Calculated properties

Crystal & Symmetry & Case & measured & Method & Remark & Result \\
\hline
InGa3AlSb5 & R3m & +1% (0001) biaxial strain & - & r2SCAN & - & mean atomic volume 30.7 Å³ per atom \\
NbPdGe & P63mc & - & - & PET-MAD-S 1.6 (machine-learned potential) & - & bulk modulus B 156 GPa \\
Sr4Br3ClI4 & P1 & - & - & LDA & doubtful: it includes the strain energy of another functional's geometry & mixing energy relative to SrBrI and SrClI in the C2/m structure 11.72 meV/atom \\
Sr5Se4Te & I4/m & - & - & LDA & - & harmonic average of the effective mass of holes over crystal directions 0.389 m₀ \\
Cd3ZnS3Te & Pm & - & - & PBEsol & doubtful & static ε_r 10.2 \\
VAu & Pmma & - & - & HSE06 & - & shear sound speed (polycrystalline) 2.028 km s⁻¹; Debye temperature Θ_D from the average sound velocity 275.4 K \\
ordered MgS0.2Se0.8 & Immm & uniaxial strain ∥ [010]: +2.4% & - & HSE06 & - & calculated bandgap energy 2.65 eV \\
SrZnAsF & P4/nmm & on the lattice of BaZnAsF & - & PET-OMAD-S (machine-learned potential) & - & wavenumber of the lowest-lying optical phonon at the Brillouin zone centre (negative if imaginary) 44.67 cm-1 \\
InAl6P6As & R3m & - & - & LDA & - & effective mass of electrons 0.33 m₀ \\
Ti3Pt2Si & P4/mmm & - & - & optB88-vdW & - & wavenumber of the lowest-lying optical phonon at the Brillouin zone centre (negative if imaginary) 56.61 cm-1 \\
MgCuGa & P-62m & - & - & PBEsol & - & intrinsic resistivity at 300 K 10.9 micro-ohm cm \\
NbCoMo4 & Cmmm & - & - & r2SCAN & - & wavenumber of the lowest-lying optical phonon at the Brillouin zone centre (negative if imaginary) 143.0 cm-1 \\
SrMg2H6 & P-31m & -1.5% (11-20) biaxial strain & - & LDA & - & wavenumber of the lowest-lying optical phonon at the Brillouin zone centre (negative if imaginary) -78.79 cm-1 \\
LaNaOSe & P4/nmm & - & - & BEEF-vdW & - & E_form -2.35 eV atom⁻¹ \\
Cd4SnSe2Te3 & R3m & fixed Pb4SnSe2Te3 cell & - & HISS & - & calculated bandgap energy 0.56 eV \\
BaZrAs2O8 & P-3m1 & - & - & PBEsol0 & - & stiffness matrix element C33 81.48 GPa; stiffness matrix element C44 39.91 GPa; Poisson's ratio (Hill) 0.261; longitudinal wave velocity of the polycrystalline aggregate 5.131 km s⁻¹; shear sound speed (polycrystalline) 2.918 km s⁻¹; Debye temperature Θ_D from the average sound velocity 383.9 K \\
Ge2BO3Br & P321 & - & - & r2SCAN & - & E_form -1.57 eV atom⁻¹ \\
YNbO4 & F-43m & - & YNbO4 (C2/c): volume = 12.22 Å³/atom (diffraction) & PBEsol & - & mean atomic volume 31.8 Å³ per atom \\
Ga2AlBAs4 & P3m1 & - & - & r2SCAN & doubtful: the gap is so narrow that the bands may be inverted & harmonic average of the effective mass of holes over crystal directions 0.153 m₀ \\
Au2AgAl & Cmmm & - & - & LDA & - & D(E) averaged from about 0.2 eV below to about 0.2 eV above E_F 0.264 states/eV per atom; average v_F 10.50 10⁵ m/s \\
ordered La2Se2.5S0.5 & Pm & - & - & TPSS & - & effective mass of electrons 0.51 m₀ \\
Bi4O4TeS & Cmmm & - & - & SevenNet-0 (machine-learned potential) & without LO-TO splitting & maximum zone-center phonon frequency (no LO-TO splitting) 439 cm-1 \\
ReAlGe & P4/nmm & - & - & PBEsol & - & mean atomic volume 14.3 Å³ per atom \\
Lu2ScInN4 & P4/mmm & - & - & PET-MAD-S 1.6 (machine-learned potential) & - & stiffness matrix element C44 145.2 GPa; Poisson's ratio (Hill) 0.187; longitudinal wave velocity of the polycrystalline aggregate 6.259 km s⁻¹; shear sound speed (polycrystalline) 3.884 km s⁻¹; Debye temperature Θ_D from the average sound velocity 547.9 K \\
alpha′-Ag3In & Pm-3m & - & - & WC & - & wavenumber of the lowest-lying optical phonon at the Brillouin zone centre (negative if imaginary) 102.2 cm-1 \\
ScNbMn2 & P4/mmm & - & - & r2SCAN & without LO-TO splitting & maximum zone-center phonon frequency (no LO-TO splitting) 203 cm-1 \\
Ta2ZrWC2 & P3m1 & - & - & MACE-MPA-0 (machine-learned potential) & - & bulk modulus B 212 GPa \\
ZnInF5 & C2/c & - & - & LDA & - & harmonic average of the effective mass of holes over crystal directions 1.893 m₀ \\
Zr2TiS3H3I3 & Cm & fixed Zr2TiS3H3Br3 cell & - & MACE-MPA-0+D3(BJ) (machine-learned potential) & without LO-TO splitting & maximum zone-center phonon frequency (no LO-TO splitting) 1103 cm-1 \\
Mg2NaAlTe4 & I-42m & - & - & TASK & - & calculated smallest direct gap 4.222 eV \\
NaGaGeSe3S & P1 & - & - & r2SCAN & - & E_form -0.75 eV atom⁻¹ \\
ZrAs2O6F2 & P-3m1 & under 4 GPa & - & HSE06+D3 & - & a-axis lattice constant 5.714 Å; lattice constant c 5.001 Å; density 4.405 g/cm3; mean NN distance 1.696 Å; shortest F–neighbor distance in the first coordination shell 1.708 Å; longest F bond length in the first coordination shell 1.708 Å \\